Simulation summary

PtNi6Al [P4/mmm] | EAM (force field) | elastic constant C44: 83.97 GPa | Poisson's ratio (Hill average): 0.338 | longitudinal speed of sound in a polycrystal: 4.841 km/s | transverse speed of sound in a polycrystal: 2.396 km/s | elastic Debye temperature: 352.4 K
Bi2S3 [R-3m] | SevenNet-l3i5+D3(BJ) (machine-learned potential) | elastic constant C44: 22.11 GPa | Poisson's ratio (Hill average): 0.280
Lu2NiSi3 [P-6m2] | PET-OMat-S (machine-learned potential) | elastic constant C44: 64.12 GPa | Poisson's ratio (Hill average): 0.302 | longitudinal speed of sound in a polycrystal: 4.506 km/s | transverse speed of sound in a polycrystal: 2.399 km/s | elastic Debye temperature: 307.5 K
PrY [R-3m] | PET-OMat-S (machine-learned potential) (remark: not the ground state) | elastic constant C44: 17.56 GPa | Poisson's ratio (Hill average): 0.275 | longitudinal speed of sound in a polycrystal: 3.217 km/s | transverse speed of sound in a polycrystal: 1.792 km/s | elastic Debye temperature: 183.2 K
cubic CsGeBr3 [Pm-3m] | DFT-r2SCAN | elastic constant C44: 11.78 GPa | Poisson's ratio (Hill average): 0.257 | longitudinal speed of sound in a polycrystal: 3.245 km/s | transverse speed of sound in a polycrystal: 1.856 km/s | elastic Debye temperature: 189.8 K
CdIn2GeO6 [R3] | SevenNet-l3i5 (machine-learned potential) | elastic constant C44: 42.83 GPa | Poisson's ratio (Hill average): 0.341 | longitudinal speed of sound in a polycrystal: 5.639 km/s | transverse speed of sound in a polycrystal: 2.773 km/s | elastic Debye temperature: 399.2 K
ErAl2 [Fd-3m] | DFT-r2SCAN | elastic constant C44: 64.56 GPa | largest spin moment on one atom: 3.022 μB | Poisson's ratio (Hill average): 0.173 | longitudinal speed of sound in a polycrystal: 5.314 km/s | transverse speed of sound in a polycrystal: 3.343 km/s | elastic Debye temperature: 406.0 K; vs experiment: ordered moment 8.3 μB (for Er, give or take 0.3, at a low temperature, by neutron diffraction, on a powder)
La3Al [Pm-3m] | DFT-r2SCAN | elastic constant C44: 24.70 GPa | Poisson's ratio (Hill average): 0.276 | longitudinal speed of sound in a polycrystal: 3.333 km/s | transverse speed of sound in a polycrystal: 1.854 km/s | elastic Debye temperature: 195.6 K; vs experiment: Debye temperature 160 K (single crystal, calorimetric, T^3 term of the low-temperature heat capacity in 5 T)
LaSr4 [R-3m] | PET-OMAD-S (machine-learned potential) | elastic constant C44: 5.53 GPa | Poisson's ratio (Hill average): 0.293 | longitudinal speed of sound in a polycrystal: 2.606 km/s | transverse speed of sound in a polycrystal: 1.410 km/s | elastic Debye temperature: 129.6 K
NbTe4 [P4/mcc] | PET-OMat-S (machine-learned potential) | elastic constant C44: 10.57 GPa
GaAl2Sb3 [P3m1] | PET-MAD-S 1.6 (machine-learned potential) | elastic constant C44: 23.35 GPa
GaInAlN3 [P4mm] | PET-OMat-S (machine-learned potential) | elastic constant C44: 100.3 GPa
Ca8ZnCdO10 [R-3m] | MACE-MPA-0 (machine-learned potential) | elastic constant C44: 55.74 GPa
AgCuAl4 [P4/mmm] | MACE-MPA-0 (machine-learned potential) | elastic constant C44: 27.06 GPa
MgCd2CoO4 [P3m1] | MACE-MPA-0 (machine-learned potential) (remark: not the ground state) | elastic constant C44: 18.47 GPa
Ge7Si5 [P3m1] | PET-OMat-S (machine-learned potential) | elastic constant C44: 45.51 GPa | Poisson's ratio (Hill average): 0.203 | Vickers hardness (empirical estimate): 7.739 GPa | longitudinal speed of sound in a polycrystal: 5.841 km/s | transverse speed of sound in a polycrystal: 3.565 km/s | elastic Debye temperature: 416.7 K
Ga2AlN2Sb [P3m1] | PET-MAD-S 1.6 (machine-learned potential) (remark: doubtful: the cell is unstable against strain in DFT) | elastic constant C44: 7.57 GPa | Poisson's ratio (Hill average): 0.329
GaCrO3 [R3c] | MACE-MPA-0 (machine-learned potential) | elastic constant C44: 81.49 GPa | Poisson's ratio (Hill average): 0.316 | longitudinal speed of sound in a polycrystal: 7.591 km/s | transverse speed of sound in a polycrystal: 3.939 km/s | elastic Debye temperature: 606.2 K
Sc3Y2N5 [I4/mmm] | DFT-PBE | elastic constant C44: 140.2 GPa
NbMoN2 [P3m1] | SevenNet-l3i5 (machine-learned potential) | elastic constant C44: 100.2 GPa | Poisson's ratio (Hill average): 0.338 | longitudinal speed of sound in a polycrystal: 7.528 km/s | transverse speed of sound in a polycrystal: 3.724 km/s | elastic Debye temperature: 564.8 K
Hf2TiSe6 [P-3m1] | PBE+D3(BJ) | elastic constant C44: 16.39 GPa
quartz-type GeO2 | rigid-ion Morse (force field) | elastic constant C44: 19.77 GPa | Poisson's ratio (Hill average): -0.145 | longitudinal speed of sound in a polycrystal: 3.307 km/s | transverse speed of sound in a polycrystal: 2.482 km/s | elastic Debye temperature: 310.9 K; vs experiment: C44 37 GPa (single crystal, Brillouin scattering), longitudinal speed of sound 4.1 km/s (α-quartz, polycrystal), transverse speed of sound 2.55 km/s (α-quartz, polycrystal); GeO2 (amorphous): Poisson's ratio 0.192, Debye temperature 309 K (low-temperature limit)
ordered SnS0.6Te0.4 [R-3m] | SevenNet-l3i5 (machine-learned potential) | elastic constant C44: 25.52 GPa
fcc Ag | optB86b-vdW | elastic constant C44: 49.20 GPa | Poisson's ratio (Hill average): 0.364 | longitudinal speed of sound in a polycrystal: 3.789 km/s | transverse speed of sound in a polycrystal: 1.751 km/s | elastic Debye temperature: 227.9 K; vs experiment: C44 46 GPa (single crystal, 300 K), Poisson's ratio 0.379 (298 K), longitudinal speed of sound 3640 m/s, or 3.64 km/s (fcc, 293 K), transverse speed of sound 1610 m/s (298 K), Debye temperature 220 K (approximate value)